When LaCuS2 (R-3m) is calculated with DFT-LDA, the theoretical energy band gap is 2.1 eV.
In the lab, ZnTe (F-43m) shows a band gap of 2.26 eV (bulk). When ZnTe is calculated with HSE06@PBE, the theoretical energy band gap is 2.2 eV.
Measurements on CoTi2 (Fd-3m) find a band gap of 0 eV (a metal, no gap). When CoTi2 (Fm-3m) is calculated with GGA-PBE, the theoretical energy band gap is 0.0 eV.
We ran revPBE on Al2AsSb (P-4m2) (-2% biaxial strain in the (001) plane) and found that its theoretical energy band gap is 0.8 eV.
When tetragonal BaO2 (I4/mmm) (at 7.5 GPa) is calculated with HSE06@PBE, the theoretical energy band gap is 3.9 eV.
In experiments on SnO2 (P42/mnm), the band gap is 3.6 eV (bulk). We ran HSE06@PBE on rutile SnO2 and found that its theoretical energy band gap is 2.7 eV.
We ran HSE on SrCd2As2 (P-3m1) and found that its theoretical energy band gap is 1.0 eV.
We ran vdW-DF-cx on B2 MgAu (Pm-3m) (uniaxial strain ∥ [001]: -0.8%) and found that its theoretical energy band gap is 0.0 eV.
In the lab, unstrained SrTe (Fm-3m) shows a smallest direct gap of 3.6 eV (optical spectroscopy). When rock-salt SrTe (-3% [001] uniaxial strain, lateral dimensions fixed) is calculated with GLLB-SC, the theoretical energy band gap is 3.1 eV.
Measurements on Ag (Fm-3m) at ambient pressure find a band gap of 0 eV (a metal, no gap). We ran GGA-PBEsol on Ag (at 10 GPa) and found that its theoretical energy band gap is 0.0 eV.
In the lab, KO3Cl (P21/m) shows a band gap of 8.0 eV (reflection and photoemission yield spectra). We ran revPBE on KO3Cl phase II (remark: doubtful: it relaxed to a cell whose proportions differ from the given one's by over 8%) and found that its theoretical energy band gap is 5.1 eV.
In experiments on K3Sb (P63/mmc), the band gap is 1.1 eV (hexagonal, n-type photocathode). When hexagonal K3Sb is calculated with r²SCAN, the theoretical energy band gap is 0.8 eV.
When Ti2Pt2GeSi (P-4m2) (shear strain of +2.25% between the [001] and [110] directions) is calculated with r2SCAN0, the theoretical energy band gap is 2.5 eV.
We ran GGA-PBEsol on rock-salt BaTe (Fm-3m) (-1.5% uniaxial strain along [110]) and found that its theoretical energy band gap is 1.4 eV.
Experimentally, unstrained GaSb (cubic, F-43m) has a band gap of 0.7 eV (300 K). We ran GGA-PBEsol on zinc-blende GaSb (F-43m) (+1.5% biaxial strain in the (110) plane, other dimensions held) and found that its theoretical energy band gap is 0.0 eV.
In the lab, unstrained ZnSe (cubic, F-43m) shows a band gap of 2.67 eV (300 K). We ran GW (G0W0 from PBE) on ZnSe (+2% (111) biaxial strain, out-of-plane dimension fixed) and found that its theoretical energy band gap is 2.1 eV.
When YAlN2 (P3m1) (-3% equibiaxial strain in (0001)) is calculated with GW (G0W0 from PBE), the theoretical energy band gap is 2.6 eV.
When unstrained KBr (Fm-3m) is measured, the band gap is 7.6 eV. When KBr (Fm-3m) (at the lattice parameters of RbBr) is calculated with HSE06@PBE, the theoretical energy band gap is 5.3 eV.
When ScInGaN3 (P3m1) (+1.5% equibiaxial strain in (0001)) is calculated with BLYP, the theoretical energy band gap is 0.8 eV.
Experimentally, In0.5Al0.5P (zincblende random alloy, F-43m) has a smallest direct gap of 2.6 eV (film, low-temperature optical absorption). We ran GGA-PBEsol on InAlP2 (P3m1) (at the lattice parameters of GaAlP2) and found that its theoretical energy band gap is 1.2 eV.
When unstrained SiC (β, sphalerite, F-43m) is measured, the band gap is 2.3 eV (298 K). We ran HSE06@PBE on 3C-SiC (F-43m) (+1.5% equibiaxial strain in (110)) and found that its theoretical energy band gap is 2.1 eV.
We ran HSE06@PBE on ZnHgS2 (P-4m2) and found that its theoretical energy band gap is 1.6 eV.
When TaWVRu (F-43m) is calculated with DFT-LDA, the theoretical energy band gap is 0.0 eV.
Experimentally, unstrained KTaO3 (perovskite, Pm-3m) has a band gap of 3.6 eV. When KTaO3 (Pm-3m) (-3.6% equibiaxial strain in (001)) is calculated with HSE06@PBE, the theoretical energy band gap is 4.0 eV.
In the lab, unstrained Li3Sb (β, Fm-3m) shows a band gap of 1.25 eV. When β-Li3Sb (uniaxial strain ∥ [111]: +0.5%) is calculated with revTPSS, the theoretical energy band gap is 0.8 eV.
As measured, LiZnN (F-43m) at ambient pressure has a band gap of 1.91 eV (at an unstated temperature). We ran HSE03 on Nowotny–Juza LiZnN (at 5 GPa) and found that its theoretical energy band gap is 1.9 eV.
Measurements on unstrained LaIrSi3 (I4mm) find a band gap of 0 eV (a metal, no gap). We ran GGA-PBE on LaIrSi3 (I4mm) (-1% equibiaxial strain in (001)) and found that its theoretical energy band gap is 0.0 eV.
In the lab, Cs2AgBiCl6 (cubic double perovskite, Fm-3m) at ambient pressure shows a band gap of 2.77 eV (powder, optical absorption). We ran LDA (VWN) on Cs2AgBiCl6 double perovskite (at 2 GPa) and found that its theoretical energy band gap is 1.4 eV.
We ran HSE06@PBE on BaHI (P4/nmm) (at the lattice parameters of BaFI) and found that its theoretical energy band gap is 3.4 eV.
In experiments on AgCl (Fm-3m), the band gap is 3.2 eV (indirect). We ran GGA-PBEsol on AgCl (P63mc) and found that its theoretical energy band gap is 1.1 eV.
When ScYAl2N4 (R3m) is calculated with GGA-PBE, the theoretical energy band gap is 0.3 eV.
Measurements on MoP (P-6m2) find a band gap of 0 eV (a metal, no gap). When WC-type MoP is calculated with GGA-PBE, the theoretical energy band gap is 0.0 eV.